{"compound": "MoPdGe", "space_group": "P-62m, hexagonal", "system": "-3% biaxial strain parallel to (10-10)", "method": "DFT (PBE)", "unit cell dimension c [Å]": 3.815, "ρ_calc [g cm⁻³]": 10.10, "average nearest-neighbor distance ⟨d_NN⟩ [Å]": 2.481, "shortest bond length from Ge to its first coordination sphere [Å]": 2.388, "maximum distance from Ge to its first-shell neighbors [Å]": 2.687, "perpendicular strain ε_⊥ along the (10-10) normal [%]": 3.579}
{"compound": "Mn3SSe2", "space_group": "C2/m", "method": "MACE-MPA-0 (machine-learned potential)", "average volume per atom [Å³/atom]": 19.1}
{"compound": "ZnPtAgGa", "space_group": "F-43m, cubic", "method": "MACE-MPA-0 (machine-learned potential)", "ΔE_f [eV/atom]": -0.16}
{"compound": "Mg4GeSiO8", "space_group": "F-43m, cubic", "system": "in the unit cell of Mg4SnSiO8", "method": "DFT (PBEsol)", "calculated band gap E_g [eV]": 3.32}
{"compound": "GaAlB2N4", "space_group": "P3m1, trigonal", "system": "-1.5% biaxial strain parallel to (0001)", "method": "DFT (PBEsol)", "unit-cell parameter a [Å]": 2.813, "unit cell dimension c [Å]": 19.03, "ρ_calc [g cm⁻³]": 4.441, "average nearest-neighbor distance ⟨d_NN⟩ [Å]": 1.668, "shortest bond length from Al to its first coordination sphere [Å]": 1.791, "maximum distance from Al to its first-shell neighbors [Å]": 1.890}
{"compound": "YAlO3", "space_group": "Cm, monoclinic", "method": "SCAN", "remark": "doubtful", "directional harmonic mean hole mass ⟨1/m_h*⟩⁻¹ [m_e]": 2.801}
{"compound": "AlTaN2O", "space_group": "C2/m, monoclinic", "system": "+0.8% biaxial strain parallel to (001)", "method": "DFT (PBEsol)", "calculated smallest direct gap [eV]": 1.409}
{"compound": "antifluorite Li2Se", "method": "PBE+D4", "bulk modulus B_0 [GPa]": 37}
{"compound": "BaMnO3", "space_group": "P63mc, hexagonal", "system": "antiferromagnetic order between adjacent (10-10) planes", "method": "DFT (PBE)", "magnetic moment [Bohr magnetons per atom]": 0.00}
{"compound": "SnHfO4", "space_group": "I41/a, tetragonal", "method": "HSE06@PBE", "calculated band gap E_g [eV]": 4.84}
{"compound": "In2SiGeO7", "space_group": "Cm, monoclinic", "method": "HSEsol", "calculated band gap E_g [eV]": 4.15}
{"compound": "wurtzite InSb", "method": "DFT-LDA", "min. optical phonon freq. at Γ (imag. as negative) [1/cm]": 29.58}
{"compound": "AuZn3B", "space_group": "P6/mmm", "system": "at 6 GPa", "method": "DFT-LDA", "calculated band gap E_g [eV]": 0.00}
{"compound": "zinc-blende AlN", "system": "at 3 GPa", "method": "DFT (r2SCAN)", "remark": "doubtful", "directional harmonic mean hole mass ⟨1/m_h*⟩⁻¹ [m_e]": 0.693}
{"compound": "wurtzite SiGe", "method": "AM05", "polycrystalline shear modulus in the Voigt-Reuss-Hill approximation [GPa]": 56.50, "Young's modulus E in the Hill approximation [GPa]": 137.2, "energy relative to the Pmc21 phase [meV atom⁻¹]": 18.56}
{"compound": "KLaSn2O6", "space_group": "P4/mmm, tetragonal", "method": "PBE+D3(BJ)", "average electron effective mass [m_e]": 0.23}
{"compound": "hcp Mg", "system": "-2% biaxial strain parallel to (0001)", "method": "PET-OMAD-S (machine-learned potential)", "min. optical phonon freq. at Γ (imag. as negative) [1/cm]": 133.2}
{"compound": "MgNiZn", "space_group": "Imma, orthorhombic", "system": "uniaxial [100] strain of -2.25%, laterally clamped", "method": "DFT (PBEsol)", "electronic DOS in a window of about ±0.2 eV centered on the Fermi energy [states/eV per atom]": 0.420, "strain energy [meV atom⁻¹]": 4.569, "stress along the uniaxial loading direction (positive for tension) [GPa]": -4.591}
{"compound": "TiMoN2", "space_group": "P-3m1, trigonal", "method": "DFT (PBEsol)", "min. optical phonon freq. at Γ (imag. as negative) [1/cm]": 233.5}
{"compound": "Ge3C", "space_group": "P-4m2, tetragonal", "method": "DFT (PBEsol)", "bulk modulus B_0 [GPa]": 102}
{"compound": "Zr5CN4", "space_group": "R-3m, rhombohedral", "method": "PET-MAD-S 1.6 (machine-learned potential)", "elastic modulus C44 [GPa]": 168.7, "ν_VRH": 0.228, "speed of sound (longitudinal, polycrystalline) [km s⁻¹]": 7.565, "shear sound speed (polycrystalline) [km s⁻¹]": 4.493, "Debye temperature from elastic wave velocities [K]": 640.8}
{"compound": "Pb2SSe", "space_group": "R-3m", "system": "at 2 GPa", "method": "DFT (PBE)", "average volume per atom [Å³/atom]": 27.5}
{"compound": "Mg2CdZnO4", "space_group": "P3m1", "system": "P3m1 order with 20% unlike pairs", "method": "DFT (r2SCAN)", "unit-cell parameter a [Å]": 3.326, "unit cell dimension c [Å]": 10.78, "ρ_calc [g cm⁻³]": 4.671, "average nearest-neighbor distance ⟨d_NN⟩ [Å]": 1.991}
{"compound": "MoAl5", "space_group": "P6322, hexagonal", "system": "uniaxial [0001] strain of +2%, laterally clamped", "method": "vdW-DF-C09", "electronic DOS in a window of about ±0.4 eV centered on the Fermi energy [states/eV per atom]": 0.206}
{"compound": "baddeleyite-type TiO2", "space_group": "P21/c", "system": "at 7.5 GPa", "method": "hybrid DFT (HSE06)", "calculated smallest direct gap [eV]": 3.743, "experiment": "TiO2 (anatase, I41/amd) at ambient pressure: smallest direct gap = 3.5 eV"}
{"compound": "GaAl3N4", "space_group": "Pm, monoclinic", "system": "+2% biaxial strain parallel to (010)", "method": "DFT (PBEsol)", "calculated band gap E_g [eV]": 3.09, "experiment": "GaAl3N4 (alloy, P63mc): band gap = 5.2 eV (film, doped, 295 K, photoluminescence)"}
{"compound": "NiSnO2Cl2", "system": "sheet, +1.5% uniaxial strain along a shortest lattice vector", "method": "SevenNet-0 (machine-learned potential)", "strain energy [meV atom⁻¹]": 1.304, "2D uniaxial stress σ (positive in tension) [N/m]": 1.232}
{"compound": "RuNi3Ge2Si2", "space_group": "Pm", "method": "DFT-LDA", "electronic DOS in a window of about ±0.2 eV centered on the Fermi energy [states/eV per atom]": 0.255}
{"compound": "CdPb3S2Te2", "space_group": "Cmm2, orthorhombic", "method": "TASK", "calculated smallest direct gap [eV]": 1.053}
{"compound": "LiLaV2O7", "space_group": "I-4m2, tetragonal", "system": "uniaxial [110] strain of +3%, laterally clamped", "method": "PBEsol+U", "directional harmonic mean hole mass ⟨1/m_h*⟩⁻¹ [m_e]": 1.433, "strain energy [meV atom⁻¹]": 8.311, "stress along the uniaxial loading direction (positive for tension) [GPa]": 7.324}
{"compound": "hexagonal GeSb4Te7", "space_group": "P-3m1, trigonal", "method": "r2SCAN+rVV10", "remark": "without LO-TO splitting", "highest phonon wavenumber at q = 0 (without LO–TO splitting) [1/cm]": 175}
{"compound": "SbO2", "space_group": "I41/amd", "method": "DFT (PBE)", "ΔE_f [eV/atom]": -0.95, "experiment": "Sb2O4 (phase not stated): formation enthalpy = -213 kcal/mol (298 K)"}